Compound & Symmetry & System & Theory & Remark & Result & experiment \\
\hline
TlInP2S6 & P21 & - & DFT (r2SCAN) & doubtful & mean electron effective mass 1.31 m_e & - \\
Ir2Ni3 & I4/mmm & - & MN15-L & - & density of states within about 0.2 eV of the Fermi level 1.463 states/eV per atom & - \\
Ba4Rh2AgAuN2 & P4/mmm & P4/mmm order with 0% unlike pairs & DFT (PBEsol) & - & density of states within about 0.4 eV of the Fermi level 0.406 states/eV per atom; energy relative to the I4/mmm order -1.224 meV/atom & - \\
La2Pd4Al3Si & P-4m2 & - & DFT (PBEsol) & doubtful & density of states within about 0.2 eV of the Fermi level 0.653 states/eV per atom & - \\
Sr2YScAg4Zn4 & C2/m & - & r²SCAN+SOC & - & theoretical band gap 0.00 eV & - \\
HfRh4In2Si & P4/mmm & +1% biaxial strain parallel to (001) & DFT (r2SCAN) & - & strain normal to the (001) plane -1.315 % & - \\
RbTlHg2Sb2 & P-3m1 & - & DFT (PBEsol) & - & bulk modulus 26 GPa & - \\
B20 manganese monogermanide & - & - & DFT (r2SCAN) & - & theoretical band gap 0.00 eV & band gap 0 eV (a metal, no gap) \\
PbRuO3 & P21/m & - & hybrid DFT (HSE06) & - & density 8.797 g/cm³; mean distance to the nearest neighbour 2.031 Å; lattice constant a 6.657 Å; lattice constant b 3.146 Å; lattice constant c 6.750 Å; β of the conventional cell 107.9 ° & - \\
Mn6Al5Ge & Cmmm & - & DFT (PBEsol) & - & density 6.053 g/cm³; mean distance to the nearest neighbour 2.472 Å; lattice constant a 4.144 Å; lattice constant b 12.46 Å; lattice constant c 5.707 Å; mean distance from the Mn site to its 14 nearest neighbours 2.686 Å & - \\
Zn2SeS & P-4m2 & - & Stillinger-Weber (force field) & - & volume 21.3 Å³/atom & - \\
MgPb4S3Se2 & I4/mmm & - & PET-OMAD-S (machine-learned potential) & - & volume 25.6 Å³/atom & - \\
FeTl3 & P42/mnm & - & r²SCAN+SOC & - & density of states within about 0.4 eV of the Fermi level 0.528 states/eV per atom; largest spin moment on one atom 2.915 μB; largest orbital moment on one atom, in size 0.106 μB & - \\
TiGeO4 & I-4 & - & hybrid DFT (HSE06) & - & elastic constant C33 47.00 GPa; elastic constant C44 8.63 GPa; Poisson's ratio (Hill average) 0.117; longitudinal speed of sound in a polycrystal 3.655 km/s; elastic Debye temperature 282.6 K & - \\
ScBr2I & C2/m & +1.2% biaxial strain parallel to (001) & DFT-LDA & doubtful & hole mass (harmonic mean over directions) 0.815 m_e & - \\
LiC2S2 & C2/m & - & DFT (PBEsol) & - & bulk modulus 19 GPa & - \\